Compound, Space group, Functional, Result, experiment
Sc4Ru3Pd, P4/mmm, r2SCAN meta-GGA, lattice constant a 4.550 Å; lattice constant c 6.438 Å; density 7.343 g/cm³; mean distance to the nearest neighbour 2.773 Å, -
AlRh₃Gd₂, R3̄m, DFT (PBEsol), density 10.29 g/cm³; mean distance to the nearest neighbour 2.640 Å; lattice constant a 5.582 Å; lattice constant c 11.67 Å; mean distance from the Gd site to its 16 nearest neighbours 3.153 Å, -
SnCo₂Fe, P4/mmm, r2SCAN meta-GGA, net moment 1.48 μB per atom, "SnCo2Fe (Fm-3m): saturation moment per atom 1.295 μB (film, 5 K, magnetometry)"
RhLiSi₂, P4/nmm, DFT-LDA, calculated band gap 0.00 eV, -